compound; space group; case; theory; remark; formation energy [eV atom⁻¹]; measured
MnFePt₂Ni₄; Pmmm, no. 47; -; LDA; -; -0.12; -
HfWTi₂Si₄; Pm, no. 6; -; LDA; -; -0.66; -
Zn₂Sb₂O₅; P3̄m1, no. 164; -; LDA; doubtful: it includes the strain energy of another functional's geometry; -1.07; -
TaV2MoSe6; R3; -; r2SCAN; doubtful: it includes the strain energy of another functional's geometry; -0.73; -
LiBaLaHf₃O₉; P3m1, no. 156; -; PBE; -; -3.25; -
Cs2SnGeCl6; Pm; -; AM05; -; -1.58; -
Cs₂Tl₂Br₃Cl₃; Fmm2, no. 42; -; SevenNet-0 (machine-learned potential); -; -1.32; -
KTl2AsO4; I-42m; -; r2SCAN; -; -1.36; -
Be15V6Ni8; Fm-3m; -; PBE; -; -0.32; -
Na2BiNbO6; R3; -; PBEsol; -; -1.86; -
tetragonal MoO₂; -; -; rev-vdW-DF2; -; -1.94; formation enthalpy = -130 kcal/mol, or -1.879 eV/atom (tetragonal, TiO2 type, 298 K)
GaAl₂P₂N; Imm2, no. 44; -; PBE+D3(BJ); doubtful: it includes the strain energy of another functional's geometry; -0.50; -
LiFePO₄; I4̄, no. 82; moments aligned ferromagnetically; PBE; -; -1.84; LiFePO4 (Pnma): formation enthalpy = -1616 kJ/mol (high-temperature drop calorimetry)
NdMn₂B₂; Fddd, no. 70; -; PBE; -; -0.22; -
Mg₂Cd₂Se₃Te; Cm, no. 8; -; PET-MAD-S 1.6 (machine-learned potential); -; -1.03; -
ZnCdIn4O8; F-43m; -; PBE; -; -1.47; -